{"compound": "TiSiC2", "space_group": "R3m", "method": "HSE06", "calculated bandgap [eV]": 2.1}
{"compound": "LuYPCl", "space_group": "R3m", "system": "(11-20) surface, 3.9 Å film", "method": "PBEsol", "surface energy γ [J/m2]": 1.1}
{"compound": "MgGeAs2", "space_group": "Pna21", "system": "(010) surface, 12.6 Å film", "method": "PBEsol", "IP [eV]": 5.2}
{"compound": "CuGaS2", "space_group": "No. 123", "system": "neutral Cu-on-S antisite defect (next to 2 Cu and 4 Ga), 32-atom cell, from the pure elements", "method": "PBEsol", "defect formation energy [eV]": 2.1}
{"compound": "CoNi2Si6", "space_group": "P-3m1", "method": "PBE", "density of electronic states g(E) within roughly 0.4 eV on either side of the Fermi level [states/eV per atom]": 0.214}
{"compound": "MoSi2-type Au2Al (110)", "system": "9.4 Å film", "method": "PBE", "remark": "doubtful: it includes the strain energy of another functional's geometry", "surface energy γ [J/m2]": 0.7}
{"compound": "fluorite-type NiSi2", "method": "LDA", "density of electronic states g(E) within roughly 0.2 eV on either side of the Fermi level [states/eV per atom]": 0.305, "mean carrier speed at the Fermi energy [10⁵ m/s]": 6.982}
{"compound": "SnZrS2Se2", "space_group": "No. 156", "system": "neutral Sn-on-Se antisite defect (next to 3 Sn), 24-atom cell, from the pure elements", "method": "r2SCAN+D3(BJ)", "defect formation energy [eV]": 2.0}
{"compound": "Ta2VCN2", "space_group": "No. 156", "method": "AM05", "calculated bandgap [eV]": 0.0}
{"compound": "ZrTiN2", "space_group": "R-3m", "system": "Mo substituting for Ti, 1 in 7", "method": "r2SCAN", "ΔE_sub [eV]": 3.0}
{"compound": "BaAgAs", "space_group": "P63/mmc", "system": "(11-20) surface, 4.6 Å film", "method": "PBEsol", "E_vac − E_CBM [eV]": 2.6}
{"compound": "CdMnSeTe (11-20)", "space_group": "No. 160", "system": "4.4 Å film", "method": "PBEsol", "remark": "not the ground state", "average distance from each atom to its closest neighbor [Å]": 2.534, "slab thickness d between the centres of the outermost atoms [Å]": 3.025, "shortest interatomic contact [Å]": 2.441}
{"compound": "InAl2P3", "space_group": "No. 156", "system": "Sn incorporated on the Al sublattice (site 1 of 2), 1 in 8", "method": "TPSS", "remark": "doubtful: it includes the strain energy of another functional's geometry", "ΔE_sub [eV]": 2.0}
{"compound": "ordered PtS0.4Se1.6", "space_group": "No. 12", "system": "2D sheet, 1 layer", "method": "optB88-vdW", "E_f [eV atom⁻¹]": -0.3}
{"compound": "ordered Zr0.5Ti0.5Si (100)", "space_group": "No. 31", "system": "3.7 Å film", "method": "PET-OMAD-S (machine-learned potential)", "surface energy γ [J/m2]": 2.1}
{"compound": "WGe2", "space_group": "No. 139", "system": "neutral W-on-Ge antisite defect, 27-atom cell, W-rich", "method": "r2SCAN+rVV10", "remark": "doubtful: it includes the strain energy of another functional's geometry", "defect formation energy [eV]": 2.6}
{"compound": "ThTi2O6 (010)", "space_group": "No. 12", "system": "3.8 Å film", "method": "PBEsol", "E_vac − E_CBM [eV]": 3.7}
{"compound": "Si2CN4", "space_group": "No. 41", "method": "HSE06@PBE", "calculated largest gap near EF [eV]": 5.801, "calculated E_gap (HOMO-LUMO) [eV]": 5.801}
{"compound": "ZrSn3Se8", "space_group": "No. 164", "system": "2D sheet, 2 layers", "method": "optB88-vdW", "cleaving energy [J/m2]": 0.4}
{"compound": "C", "space_group": "No. 69", "system": "2D sheet, 3 layers", "method": "rev-vdW-DF2", "cleaving energy [J/m2]": 0.4}
{"compound": "LiYAlSi2 (100)", "space_group": "No. 44", "system": "6.0 Å film", "method": "PBE", "WF [eV]": 3.8}
{"compound": "Cs4Au6S5", "space_group": "No. 157", "system": "neutral Cs interstitial, 30-atom cell, from the pure elements", "method": "WC", "remark": "doubtful: it includes the strain energy of another functional's geometry", "defect formation energy [eV]": 0.8}
{"compound": "ZnCd3P8", "space_group": "C222", "method": "PET-OMAD-S (machine-learned potential)", "bulk modulus [GPa]": 53}
{"compound": "Sb2Se3", "space_group": "No. 62", "system": "2D sheet, 1 layer", "method": "PBE0@PBE", "IP [eV]": 5.8, "lab value": "Sb2Se3 (orthorhombic, Pbnm setting, Pnma): ionisation energy = 5.13 eV ((100) face, XPS valence band edge and secondary electron cut-off)"}
{"compound": "NaMnSb (100)", "space_group": "No. 129", "system": "10.8 Å film", "method": "LDA", "remark": "not the ground state", "net spin moment [μB/atom]": 1.2}
{"compound": "Ti3TaAl8", "space_group": "No. 44", "method": "MS2", "density of electronic states g(E) within roughly 0.4 eV on either side of the Fermi level [states/eV per atom]": 0.443}
{"compound": "ordered Si0.5Sn0.25Ge0.25", "space_group": "No. 115", "method": "r2SCAN", "θD from the mean sound velocity [K]": 393.4}
{"compound": "Ti3IrSi4", "space_group": "No. 6", "system": "neutral Si vacancy (site 2 of 4), 32-atom cell, from the pure elements", "method": "PET-OMAD-S (machine-learned potential)", "remark": "doubtful: the cell isn't fully relaxed", "defect formation energy [eV]": 1.4}
{"compound": "ordered In0.25Sc0.75N", "space_group": "No. 25", "system": "Mn incorporated on the Sc sublattice (site 3 of 3), under +2% of biaxial strain in the (001) plane ({10-10} on the underlying hexagonal axes), 1 in 12", "method": "PBE0", "calculated largest gap near EF [eV]": 2.318, "calculated E_gap (HOMO-LUMO) [eV]": 2.318, "net magnetic moment of the simulation cell (spin only) [Bohr magnetons]": 4, "highest spin magnetic moment among all atomic sites [Bohr magnetons]": 3.496}
{"compound": "TaCu (10-10)", "space_group": "No. 166", "system": "4.0 Å film", "method": "PET-OMAD-S (machine-learned potential)", "surface energy γ [J/m2]": 2.2}
{"compound": "ScBi3O4Se2", "space_group": "No. 38", "method": "SevenNet-0 (machine-learned potential)", "remark": "doubtful: the cell and its end members may not have kept one structure", "E_mix (ref. Bi2O2Se and Sc2O2Se, both I4/mmm) [meV atom⁻¹]": 13.72}
{"compound": "FeSe", "space_group": "No. 129", "system": "2D sheet, 2 layers", "method": "rev-vdW-DF2", "remark": "doubtful", "average distance from each atom to its closest neighbor [Å]": 2.299, "vertical height h between the lowest and highest atoms [Å]": 8.291, "average interlayer spacing [Å]": 5.482}